First-principles data

RhAl3 (Pm-3m), under uniaxial strain of +1% in the [111] direction by PBEsol → atomic volume 14.3 A^3/atom
PtPdCo2 (C2/m) by EAM (force field) → atomic volume 13.0 A^3/atom
In7N2P3As2 (Imm2) by PBEsol → atomic volume 22.9 A^3/atom
BaSrMg4Sb4 (P-3m1) by PET-MAD-S 1.6 (machine-learned potential) → atomic volume 31.4 A^3/atom
NbWS4 (P-6m2), +3% (0001) biaxial strain by GFN1-xTB (tight binding) → atomic volume 17.6 A^3/atom
GeSb (Pm-3m) by r2SCAN → atomic volume 22.7 A^3/atom
Sn2ZnTe3 (P-3m1) by r2SCAN → atomic volume 29.2 A^3/atom
Ca2TiMnO6 (P4/mmm), at 12 GPa by LDA (remark: not the ground state) → atomic volume 10.0 A^3/atom
Fe2MnPdNi4 (Pmmm) by PBEsol (remark: not the ground state) → atomic volume 11.5 A^3/atom
rutile HfO2 (P4_2/mnm) by LDA → atomic volume 12.1 A^3/atom; vs expt.: HfO2 (P21/c): volume 11.53 Å³/atom (diffraction)
AlB2-type HfB2 (P6/mmm) by PBE → atomic volume 9.9 A^3/atom; vs expt.: volume 9.90 Å³/atom (diffraction)
Ga3PAs2 (I-4m2) by MACE-MPA-0 (machine-learned potential) → atomic volume 22.7 A^3/atom